First-principles data

Q: What does vdW-DF3-opt2 give for AgCd2GaSe2S2 (Fmm2)?
A: The volume is 24.9 A^3/atom.

Q: What does PET-MAD-S 1.6 (machine-learned potential) give for Hg2Mg2Se3Te (P-4m2) (-1.6% (100) biaxial strain)?
A: The volume is 28.9 A^3/atom.

Q: What does PET-MAD-S 1.6 (machine-learned potential) give for zinc-blende InP (uniaxial strain ε = +2.4% along [110])?
A: The volume is 26.0 A^3/atom.
In the lab, unstrained InP (F-43m) shows a volume of 25.41 Å³/atom (diffraction).

Q: What does AM05 give for CoSb2 (I4/mcm)?
A: The volume is 18.6 A^3/atom.

Task: estimate the GGA-PBEsol result for NaLiTeO4 (I-4).
Answer: volume 16.4 A^3/atom

Task: estimate the HISS result for MgZnSn2O6 (R3).
Answer: volume 11.1 A^3/atom

Q: What does PET-OMAD-S (machine-learned potential) give for Sc5Al3N8 (Pmmm)?
A: The volume is 10.2 A^3/atom.

Q: What does r²SCAN-L give for MnAl2 (P4/mmm)?
A: The volume is 15.9 A^3/atom.